DFT results

When GeHf2O8Ti (#65) is calculated with GW (G0W0 from r2SCAN), the theoretical minimum direct energy gap is 3.518 eV. When alpha-Ti (P63/mmc) (+0.5% biaxial strain in the (11-20) plane) is calculated with r²SCAN, the out-of-plane strain normal to (11-20) is -0.424 %. When Cd2Hg2STe3 (#156) (-1% biaxial strain in the (0001) plane) is calculated with SevenNet-0 (machine-learned potential), the ΔE vs. the undeformed cell is 1.073 meV per atom and the average in-plane normal stress (+ tensile, − compressive) is -0.496 GPa. We ran PET-OMat-S+D3(BJ) (machine-learned potential) on HgLiPtV (#216) and found that its cell volume per atom is 14.8 Å3/atom. When Nb3O8Sn (#3) is calculated with PET-OMat-S (machine-learned potential), the K_0 is 86 GPa. We ran r²SCAN on SiGe7 (P-4m2) (+1.5% uniaxial strain along [001]) and found that its cell volume per atom is 22.6 Å3/atom. When Ag4Fe11MnNi2Pd2 (#107) is calculated with PBEsol, the density of states within about 0.4 eV of the Fermi energy is 1.017 states/eV per atom, the spin polarisation near the Fermi level is -37.23 % and the maximum atom-resolved spin moment is 3.119 μB. When Ni2RuTaO6 (R3) is calculated with PET-OMat-S (machine-learned potential), the cell volume per atom is 10.9 Å3/atom. When AsGeLa4Te2 (#10) is calculated with r²SCAN, the density of states within about 0.2 eV of the Fermi energy is 0.327 states/eV per atom. We ran PET-OMat-S (machine-learned potential) on Bi5Eu2In (#139) (remark: not the ground state) and found that its cell volume per atom is 31.2 Å3/atom. When Ca3Cu2P4Zn2 (#164) is calculated with PET-OMAD-S (machine-learned potential), the ΔH_f is -0.82 eV per atom. We ran r²SCAN on AlKTe2 (#84) (-1.5% biaxial strain in the (001) plane) and found that its hole effective mass (harmonic mean over directions) is 0.902 m_e, its ΔE vs. the undeformed cell is 1.023 meV per atom and its average in-plane normal stress (+ tensile, − compressive) is -0.217 GPa. When carbonyl sulfide (#160) is calculated with HSE06+D3, the cell volume per atom is 22.9 Å3/atom. We ran HSEsol on NbRh (Pmma) and found that its cell volume per atom is 15.1 Å3/atom. When NbRh (P4/mmm) is measured, the volume is 15.38 Å³/atom (diffraction). When ScRhSi (Pnma) is calculated with HSE06, the density of states within about 0.4 eV of the Fermi energy is 0.248 states/eV per atom. We ran r²SCAN on Al5As4In2P3 (#160) (at 2 GPa) and found that its hole effective mass (harmonic mean over directions) is 0.316 m_e.